Simulation summary

orthorhombic ordered Cu2Sb0.25As0.75 (Amm2) by PET-OMAD-S (machine-learned potential) -> isotropic shear modulus μ (Hill approximation) 28.65 GPa, E_VRH 79.26 GPa, Poisson's ratio (Hill) 0.383, vL (polycrystal) 4.274 km/s, aggregate shear-wave velocity VS 1.858 km/s, elastic Debye temperature θD 257.7 K
Ag2Ta4O11 (R-3c), on the lattice of Na2Ta4O11 by PBEsol -> calculated Eg 2.19 eV; vs experiment: unstrained Ag2Ta4O11 (R-3c): band gap 3.9 eV (powder)
rhombohedral TaErP2Cl2 (R-3m), at p = 6 GPa by PBE -> cell volume per atom 18.9 Å3/atom
monoclinic ordered SnS1.25Se0.75 (Cm) by PET-MAD-S 1.6 (machine-learned potential) -> isotropic shear modulus μ (Hill approximation) 25.93 GPa, E_VRH 64.95 GPa, Poisson's ratio (Hill) 0.253, vL (polycrystal) 4.017 km/s, aggregate shear-wave velocity VS 2.311 km/s, elastic Debye temperature θD 261.8 K
Nb3W3Al2 (R32) by PET-OMAD-S (machine-learned potential) -> E_f -0.10 eV per atom
tetragonal GeSe2 (I-42d), +1.5% axial strain in the [001] direction by PBEsol -> min. optical phonon freq. at Γ (imag. as negative) 40.79 cm-1
rhombohedral ordered Mg0.5Zn0.5SnO3 (R3), biaxially strained by +1.2% in the (0001) plane by rigid-ion Morse (force field) -> cell volume per atom 11.5 Å3/atom
rhombohedral ordered In0.4Ga0.4Al0.2N (R-3m) by LAK -> calculated Eg 1.96 eV
rhombohedral PbHgSTe (R3m) by PET-OMat-S (machine-learned potential) (remark: without LO-TO splitting) -> top zone-centre optical mode 166 cm-1
tetragonal Au-In compound Au2In (I4/mmm) by MACE-MPA-0 (machine-learned potential) -> elastic modulus C44 16.26 GPa, Poisson's ratio (Hill) 0.417, vL (polycrystal) 2.832 km/s, aggregate shear-wave velocity VS 1.066 km/s, elastic Debye temperature θD 132.7 K
trigonal ordered WS0.75Se1.25 (P3m1), biaxially strained by +3% in the (0001) plane by PET-OMat-S+D3(BJ) (machine-learned potential) -> E_strain 24.92 meV/atom, avg. in-plane stress (+ = tension) 6.719 GPa
Pb2SnGe (P-4m2), -3% uniaxial strain along [110] by LDA -> cell volume per atom 31.9 Å3/atom
rhombohedral La2GeBr2 (R-3m) by r2SCAN+D3(BJ) -> cell volume per atom 33.5 Å3/atom
trigonal NbW3S6Se2 (P3m1) by r2SCAN (remark: doubtful) -> near-Fermi-level density of states (DOS, window half-width ≈ 0.4 eV) 0.190 states/eV per atom
hexagonal BN (P-6m2) by optB88-vdW -> compression modulus 142 GPa; vs experiment: BN (zinc blende, F-43m): bulk modulus 400 GPa (300 K)
cubic ordered Cd0.75Zn0.25Se (P-43m) by SevenNet-0 (machine-learned potential) -> compression modulus 46 GPa
tetragonal K2PtCl4 (potassium platinum chloride) (P4/mmm) by optB88-vdW (remark: doubtful) -> mh* (harmonic average over directions) 2.033 m₀
FeB-type TiSi (Pnma) by LDA -> cell volume per atom 14.1 Å3/atom
tetragonal Ti-Ni compound TiNi (P4/nmm), biaxially strained by +3% in the (001) plane by LDA -> cell volume per atom 13.1 Å3/atom; vs experiment: unstrained TiNi (P21/m): volume 13.64 Å³/atom (diffraction)
α-GaPO4 (P3_121) by PBE -> density 3.353 g/cm^3, mean nearest-neighbor separation 1.596 Å, a-axis lattice constant 5.010 Å, lattice constant c 11.26 Å, average P-site bond length (4 nearest neighbors) 1.547 Å; vs experiment: density 3.567 g/cm³ (trigonal), a = 4.92 Å (powder, X-ray diffraction)
PtBrCl (Cc), +1.5% biaxial strain in the (010) plane by rev-vdW-DF2 -> longest center-to-vertex distance in the Br coordination polyhedron 2.441 Å, out-of-plane strain ε⊥ for the (010) orientation -1.097 %
magnesiochromite (Cr2MgO4), -1.6% axial strain in the [111] direction by PBEsol (remark: not the ground state) -> a-axis lattice constant 8.311 Å, density 4.451 g/cm^3, mean nearest-neighbor separation 1.972 Å, shortest center-to-vertex distance in the Mg coordination polyhedron 1.959 Å, longest center-to-vertex distance in the Mg coordination polyhedron 1.973 Å, average strain perpendicular to the loading direction 0.458 %; vs experiment: unstrained Cr2MgO4 (spinel structure, Fd-3m): a = 8.31 Å; unstrained Cr2MgO4 (magnesiochromite, Fd-3m): density 4.415 g/cm³ (X-ray density)
Li2H2SeO5 (P21), -0.8% uniaxial strain along [001] by PBEsol -> CBM effective mass 0.75 m₀
monoclinic ordered Hf0.5Zr0.5Cl4 (P2), biaxially strained by +1.5% in the (001) plane by HSE06@PBE -> calculated direct gap Eg,dir 5.275 eV
CaHf2O5 (Cmcm), -0.75% biaxial strain in the (001) plane by r2SCAN -> E_strain 1.763 meV/atom, avg. in-plane stress (+ = tension) -2.399 GPa
Zn8S5Se3 (P3m1), -1% biaxial strain in the (0001) plane by Stillinger-Weber (force field) -> E_strain 1.738 meV/atom, avg. in-plane stress (+ = tension) -1.354 GPa
orthorhombic Sr2SnS4 (strontium tin sulfide) (Ama2), +2% strain along the [100] axis, no transverse cell relaxation by PBEsol -> calculated direct gap Eg,dir 2.428 eV
orthorhombic ordered Ba0.5Sr0.5ZrO3 (Imm2), biaxially strained by -2% in the (010) plane by revPBE -> CBM effective mass 0.69 m₀
monoclinic ordered Nb2Sb0.5As0.5Bi (Pc) by PBE (remark: doubtful: it includes the strain energy of another functional's geometry) -> E_f -0.03 eV per atom
wurtzite Si0.5Ge0.5, -4.5% strain along the [11-20] axis, no transverse cell relaxation by HSE06 -> calculated Eg 0.57 eV; vs experiment: Si0.5Ge0.5 (alloy, amorphous): optical gap 1.45 eV (film, hydrogenated a-Si,Ge:H, about 50 at.% Ge, glow discharge, Tauc plot)
monoclinic Li2ZnO2 (lithium zinc oxide) (P2_1/c) by MACE-MPA-0 (machine-learned potential) -> min. optical phonon freq. at Γ (imag. as negative) 34.81 cm-1
tetragonal SrPbHf2O6 (strontium lead hafnium oxide) (P4_2/mcm) by PBEsol -> mh* (harmonic average over directions) 0.586 m₀, E − E(I-42m ordering) 1.039 meV/atom